Computed values

DFT (LDA) gives SrHf2Pt2 in I4/mmm, #139 a density of states within about 0.2 eV of the Fermi level of 0.549 states/eV per atom.
DFT (r2SCAN) gives LiRuP2O6 in R3, #146 a net moment of 0.10 μB per atom.
r²SCAN+D3(BJ) gives 3R-zinc thioindate an energy of formation of -0.83 eV per atom.
Measurements on SrCu2Sn2 (C2/m) find a = 11.197, b = 4.322, c = 4.859 Å (single crystal, diffraction, on the paper's own axes). DFT (r2SCAN) predicts that SrCu2Sn2 in C2/m has a lattice constant a of 11.27 Å, a lattice constant b of 4.319 Å, a lattice constant c of 4.834 Å, a density of 6.716 g/cm³, a mean distance to the nearest neighbour of 2.713 Å and a β of the conventional cell of 108.1 °.
HSE06+D3(BJ) gives vanadium(IV) selenide in R-3m, #166 (with the lattice vectors of TaSe2) a lowest optical phonon at the zone centre (negative if imaginary) of 137.9 cm⁻¹.
hybrid DFT (HSE06) gives InAl5As6 in R3, #146 a computed smallest direct gap of 2.302 eV.
rSCAN predicts that MnPd2Ga in Fm-3m has a net moment of 1.09 μB per atom.
DFT (LDA) gives Z-phase TaCrN a lowest optical phonon at the zone centre (negative if imaginary) of 107.9 cm⁻¹.